First-principles data

## niobium molybdenum sulfide (NbMoS₄) (P6̄m2), substitutional Sb on the S site (SbS) (next to 3 Nb), dopant: Sb, 2.78%
rVV10 results
lattice parameter a: 3.280 Å
c lattice constant: 12.58 Å
average distance from the impurity site to the 3 nearest atoms: 3.015 Å
relative change in mean atomic volume: 1.259 %

## L10 MnGa (P4/mmm), +1.5% biaxial strain in the (001) plane
PBEsol results
lattice parameter a: 2.727 Å
c lattice constant: 3.510 Å

## HfTi₂GeO₈ (P2/m)
PBE results
lattice parameter a: 4.646 Å
b-axis lattice constant: 3.037 Å
c lattice constant: 9.329 Å

## sodium zinc antimonide (NaZnSb) (P4/nmm), substitutional Ag on the Zn site (AgZn), site fraction 1/8
r2SCAN results
lattice parameter a: 4.401 Å
c lattice constant: 7.490 Å
average distance from the impurity site to the 4 nearest atoms: 2.840 Å
relative change in mean atomic volume: -0.051 %

## hafnium tantalum niobium carbide (HfTaNbC₃) (I4mm)
r2SCAN results
lattice parameter a: 3.199 Å
c lattice constant: 13.56 Å

## indium gallium nitride (InGa₂N₃) (R3), substitutional O on the N site (ON) (site 3 of 4), dopant: O, 16.7%
PBE results
lattice parameter a: 5.852 Å
c lattice constant: 16.42 Å
average distance from the impurity site to the 4 nearest atoms: 2.155 Å
relative change in mean atomic volume: 2.952 %

## GeS (R3m)
PBEsol results
lattice parameter a: 3.760 Å
c lattice constant: 9.472 Å
theoretical density: 4.496 g cm⁻³
⟨dNN⟩: 2.556 Å
shortest interatomic contact: 2.556 Å
experimental value: GeS (amorphous): density 3.31 g/cm³ (red-brown form, specific gravity)

## theta-Al₂Cu, substitutional Fe on the Cu site (FeCu), site fraction 1/8
PBEsol results
lattice parameter a: 5.997 Å
c lattice constant: 4.787 Å
average distance from the impurity site to the 10 nearest atoms: 2.470 Å
relative change in mean atomic volume: -0.898 %

## magnesium oxide (MgO), (110) thin film, with a thickness of about 12 Å
PBEsol results
lattice parameter a: 2.977 Å
b-axis lattice constant: 4.210 Å
⟨dNN⟩: 2.052 Å
out-of-plane distance between the outermost atoms: 10.35 Å

## RuB2 (Pmmn)
PBEsol results
lattice parameter a: 2.849 Å
b-axis lattice constant: 4.626 Å
c lattice constant: 4.024 Å
experimental value: a = 4.646, b = 2.866, c = 4.046 Å (orthorhombic, powder XRD, on the paper's own axes)

## 3R-MoSSe
PBE+D3(BJ) results
lattice parameter a: 3.216 Å
c lattice constant: 18.39 Å

## GaBNP (P6̄m2), substitutional C on the N site (CN), site fraction 1/9
PBE+D3(BJ) results
lattice parameter a: 3.210 Å
c lattice constant: 6.689 Å
average distance from the impurity site to the 3 nearest atoms: 1.902 Å
relative change in mean atomic volume: 0.139 %

## ordered LiTa₀.₅Nb₀.₅O₃ (R3̄), substitutional Hf on the Nb site (HfNb), site fraction 1/4
PBE results
lattice parameter a: 5.224 Å
c lattice constant: 13.94 Å
average distance from the impurity site to the 6 nearest atoms: 2.072 Å
relative change in mean atomic volume: 1.132 %

## hafnium titanium nitride (HfTi₂N₃) (P3̄m1), substitutional Nb on the Hf site (NbHf), site fraction 1/4
PBE results
lattice parameter a: 3.078 Å
c lattice constant: 7.499 Å
average distance from the impurity site to the 6 nearest atoms: 2.233 Å
relative change in mean atomic volume: -0.837 %

## rutile-type ZrO₂
PBEsol results
lattice parameter a: 4.851 Å
c lattice constant: 3.240 Å

## ordered ZnS₀.₈Te₀.₂ (I4̄m2)
PBEsol results
lattice parameter a: 3.901 Å
c lattice constant: 27.33 Å
theoretical density: 4.654 g cm⁻³
⟨dNN⟩: 2.362 Å
average distance from Zn to its 4 nearest neighbors: 2.384 Å

## scandium tantalum germanide (Sc₅Ta₅Ge₆) (Pm), substitutional Bi on the Ge site (BiGe) (site 3 of 6), dopant: Bi, 8.33%
r2SCAN results
lattice parameter a: 7.826 Å
b-axis lattice constant: 5.501 Å
c lattice constant: 7.808 Å
average distance from the impurity site to the 11 nearest atoms: 3.001 Å
relative change in mean atomic volume: 2.324 %

## ordered Ge₀.₅Si₀.₅O₂ (C222₁)
PBEsol results
lattice parameter a: 7.042 Å
b-axis lattice constant: 7.046 Å
c lattice constant: 6.997 Å

## ordered Zr₀.₇₅Ti₀.₂₅N (P4/mmm), +0.75% biaxial strain in the (001) plane
PBE results
lattice parameter a: 3.228 Å
c lattice constant: 9.000 Å

## nickel indium antimonide (Ni₃In₂Sb₂) (Cm)
PBE results
lattice parameter a: 12.39 Å
b-axis lattice constant: 4.069 Å
c lattice constant: 5.291 Å
lattice parameter β (conventional cell): 104.9 deg

## Cu₇Zn intermetallic (P2/m), substitutional Fe on the Cu site (FeCu) (site 1 of 5), site fraction 1/28
PBEsol results
lattice parameter a: 4.387 Å
b-axis lattice constant: 2.546 Å
c lattice constant: 8.408 Å
average distance from the impurity site to the 12 nearest atoms: 2.541 Å
relative change in mean atomic volume: -0.002 %

## ordered GeS₀.₅Te₀.₅ (Cm), substitutional Al on the Ge site (AlGe) (site 1 of 2), site fraction 1/18
PBEsol results
lattice parameter a: 7.211 Å
b-axis lattice constant: 3.971 Å
c lattice constant: 6.802 Å
average distance from the impurity site to the 6 nearest atoms: 2.702 Å
relative change in mean atomic volume: -0.666 %

## lutetium yttrium oxide (LuYO₃) (P3m1), +1% biaxial strain in the (0001) plane
PBEsol results
lattice parameter a: 3.619 Å
c lattice constant: 5.653 Å

## PbBi (P4/mmm)
PBEsol results
lattice parameter a: 3.452 Å
c lattice constant: 5.086 Å
theoretical density: 11.40 g cm⁻³
⟨dNN⟩: 3.452 Å
shortest interatomic contact: 3.452 Å

## ordered In₀.₅Al₀.₅As₀.₂₅Sb₀.₇₅ (Pmm2), substitutional Ti on the In site (TiIn) (next to 2 As and 2 Sb), site fraction 1/8
PBEsol results
lattice parameter a: 4.358 Å
b-axis lattice constant: 4.412 Å
c lattice constant: 12.44 Å
average distance from the impurity site to the 4 nearest atoms: 2.612 Å
relative change in mean atomic volume: -0.832 %

## TiNbSiGe (Cm), substitutional Ta on the Ti site (TaTi), site fraction 1/8
PBE results
lattice parameter a: 8.980 Å
b-axis lattice constant: 3.557 Å
c lattice constant: 4.726 Å
average distance from the impurity site to the 12 nearest atoms: 2.907 Å
relative change in mean atomic volume: 1.121 %

## zirconium molybdenum sulfide (ZrMoS₄) (P6̄m2), substitutional As on the S site (AsS) (next to 3 Zr), site fraction 1/16
PBE+D3(BJ) results
lattice parameter a: 3.315 Å
c lattice constant: 12.17 Å
average distance from the impurity site to the 3 nearest atoms: 2.771 Å
relative change in mean atomic volume: -0.034 %

## BiSbSeTe₂ (P2₁/m)
r2SCAN+D3(BJ) results
lattice parameter a: 7.370 Å
b-axis lattice constant: 4.247 Å
c lattice constant: 10.51 Å
theoretical density: 6.899 g cm⁻³
⟨dNN⟩: 2.967 Å
lattice parameter β (conventional cell): 103.4 deg

## β-quartz SiO₂
r2SCAN results
lattice parameter a: 5.062 Å
c lattice constant: 5.544 Å
theoretical density: 2.433 g cm⁻³
⟨dNN⟩: 1.609 Å
average distance from Si to its 4 nearest neighbors: 1.609 Å
experimental value: a = 4.999, c = 5.457 Å (β-quartz (high temperature), high-temperature phase), density 2.53 g/cm³ (β-quartz, high-temperature phase)

## BiTa₂Ge₂Sb (P4mm)
PBEsol results
lattice parameter a: 3.755 Å
c lattice constant: 8.219 Å
theoretical density: 12.01 g cm⁻³
⟨dNN⟩: 2.761 Å
average distance from Ta to its 9 nearest neighbors: 2.845 Å

## 2H-BaMnO₃ (P6₃/mmc)
PBE results
remark: not the ground state
lattice parameter a: 5.759 Å
c lattice constant: 4.926 Å
theoretical density: 5.640 g cm⁻³
⟨dNN⟩: 2.114 Å
shortest interatomic contact: 1.920 Å
experimental value: a = 5.7, c = 4.8 Å (BaNiO3 type, low-temperature form); BaMnO3 (β, hexagonal, P63/mmc): density 6.11 g/cm³ (X-ray density)

## ordered Ge₀.₇₅Si₀.₂₅ (C2/m), substitutional Mn on the Si site (MnSi), site fraction 1/12
r2SCAN results
lattice parameter a: 13.15 Å
b-axis lattice constant: 3.991 Å
c lattice constant: 6.863 Å
average distance from the impurity site to the 4 nearest atoms: 2.443 Å
relative change in mean atomic volume: 0.507 %